At the HSE06 level, potassium scandium oxide (KScO2) (R-3m) shows a computed smallest direct gap of 5.904 eV.
At the HSE06 level, aluminium antimonide (F-43m) (ε_[110] = -3%, uniaxial) shows a computed smallest direct gap of 2.227 eV. Experimentally, unstrained AlSb (F-43m) has a smallest direct gap of 2.3 eV (300 K).
According to PBEsol, zinc-blende boron monophosphide (F-43m) ((001)-plane biaxial strain: +2.4%, cell clamped out of plane) has a computed smallest direct gap of 3.079 eV. Measurements on BP (F-43m) find a smallest direct gap of 4.25 eV (film, photo- and electroreflectance).
At the GLLB-SC level, B1 caesium fluoride (under 2 GPa) shows a computed smallest direct gap of 10.48 eV.
At the HSE06@PBE level, sodium zinc arsenide (NaZnAs) (P4/nmm) ((001) plane strained biaxially by -2.25%) shows a computed smallest direct gap of 1.214 eV.
At the GW (G0W0@PBE) level, B3AlN4 (P3m1) shows a computed smallest direct gap of 6.647 eV.
At the HSE06@PBE level, hexagonal trisodium phosphide ((0001) plane strained biaxially by +2%) shows a computed smallest direct gap of 1.066 eV.
At the PBE level, zinc-blende CdTe (F-43m) (+1.2% biaxial strain in the (001) plane) shows a computed smallest direct gap of 0.494 eV. As measured, unstrained CdTe (sphalerite, F-43m) has a band gap of 1.5 eV (at Γ).
According to GW (G0W0@PBE), cubic aluminium arsenide (under 1.5 GPa) has a computed smallest direct gap of 3.129 eV. Experiment gives AlAs (zincblende, F-43m) at ambient pressure a smallest direct gap of 3.02 eV (300 K).
At the PBEsol level, antifluorite dilithium sulfide ((111) plane strained biaxially by +2.4%) shows a computed smallest direct gap of 3.923 eV.
According to GW (G0W0@PBE), Al2AsSb (P-4m2) (+1.5% biaxial strain in the (001) plane, other dimensions held) has a computed smallest direct gap of 1.282 eV.
According to GW (G0W0@PBE), zinc-blende ZnS (F-43m) (-3% uniaxial strain along [001]) has a computed smallest direct gap of 3.300 eV. Experiment gives unstrained ZnS (sphalerite, F-43m) a band gap of 3.54 eV (298 K).
According to optB88-vdW, dipotassium sodium aluminum hexafluoride (Fm-3m) has a computed smallest direct gap of 7.306 eV.
According to GW (G0W0@PBE), antifluorite Li2Te (Fm-3m) (at 4.5 GPa) has a computed smallest direct gap of 5.148 eV.
According to PBE, 3C-SiC (F-43m) has a computed smallest direct gap of 4.542 eV. When SiC (F-43m) is measured, the smallest direct gap is 6.0 eV (3C, 298 K).
At the HSE06@PBE level, gallium aluminum nitride (GaAlN2) (R3m) shows a computed smallest direct gap of 4.018 eV.